With DFT-r2SCAN, we obtain for K7PbBi2B15O30 (R32) a volume of 14 Å³ per atom. In experiments on it, the volume is 13.91 Å³/atom (296 K, diffraction).

With DFT-r2SCAN, we obtain for CoPd4Zn5 (P4/mmm) a volume of 14 Å³ per atom.

With r²SCAN+rVV10, we obtain for Cs2Cu2CdBr6 (C2/m) a volume of 31 Å³ per atom.

With DFT-r2SCAN, we obtain for Hf4FeZn3 (P4/mmm) a volume of 17 Å³ per atom.

Calculations on Cu5Si2 (Cmcm) with DFT-r2SCAN yield a volume of 12 Å³ per atom.

Calculations on VW3Mo6 (P21/m) with DFT-r2SCAN yield a volume of 15 Å³ per atom.

Calculations on K2PbCdCl6 (P4mm) with r²SCAN+rVV10 yield a volume of 32 Å³ per atom.

Calculations on Am4CmN5 (I4/m) with DFT-r2SCAN yield a volume of 16 Å³ per atom.

With DFT-r2SCAN, we obtain for UP2O8I (C2/m) a volume of 19 Å³ per atom.

With DFT-r2SCAN, we obtain for Zr4RuRh3 (P4/mmm) a volume of 18 Å³ per atom.

With DFT-r2SCAN, we obtain for FePd3Pt4 (C2/m) a volume of 15 Å³ per atom.

With r²SCAN+U, we obtain for YbTi(PO4)2 (C2/m) a volume of 12 Å³ per atom.

Calculations on triclinic H3BO3 with r²SCAN+rVV10 yield a volume of 9 Å³ per atom. As measured, H3BO3 (P-1) has a volume of 9.77 Å³/atom (diffraction).

With DFT-r2SCAN, we obtain for Y6In2N (Fm-3m) a volume of 26 Å³ per atom.

With r²SCAN+rVV10, we obtain for (NH4)3P3O6N3H3·H2O (P21) a volume of 9 Å³ per atom.

With DFT-r2SCAN, we obtain for YGa2Ge2 (P-3m1) a volume of 21 Å³ per atom.

Calculations on CsLiRe2O8 (P-3m1) with DFT-r2SCAN yield a volume of 19 Å³ per atom.

With r²SCAN+rVV10, we obtain for RbNaReBr6 (P-31c) a volume of 35 Å³ per atom.

With r²SCAN+U, we obtain for Ba2FeAs2O6 (C2/m) a volume of 18 Å³ per atom.

With r²SCAN+rVV10, we obtain for Lu2NBr3 (C2/m) a volume of 24 Å³ per atom.

Calculations on Sc3Ni4Zn (R-3m) with DFT-r2SCAN yield a volume of 14 Å³ per atom.

Calculations on SrPd2Sb (R-3m) with DFT-r2SCAN yield a volume of 24 Å³ per atom.

Calculations on Ag3PdBr7 (Cm) with r²SCAN+rVV10 yield a volume of 28 Å³ per atom.

Calculations on CsBC3ClF9 (P213) with DFT-r2SCAN yield a volume of 15 Å³ per atom.

With DFT-r2SCAN, we obtain for Pu5Si3 (I4/mcm) a volume of 23 Å³ per atom. When it is measured, the volume is 22.16 Å³/atom (diffraction).

With r²SCAN+U, we obtain for Bi2NiScO6 (Pc) a volume of 12 Å³ per atom.

With DFT-r2SCAN, we obtain for HfZrGa6 (P4/mmm) a volume of 17 Å³ per atom.

Calculations on Sc2Co5InB2 (P4/mbm) with DFT-r2SCAN yield a volume of 12 Å³ per atom.

With DFT-r2SCAN, we obtain for Ce2P3N7 (C2/c) a volume of 12 Å³ per atom.

With DFT-r2SCAN, we obtain for NiIr5Ga4 (P4/mmm) a volume of 14 Å³ per atom.

Calculations on Ti3Co2Pd (P4/mmm) with DFT-r2SCAN yield a volume of 14 Å³ per atom.

Calculations on RbCu2(SO4)2(OH)·H2O (Cm) with DFT-r2SCAN yield a volume of 11 Å³ per atom.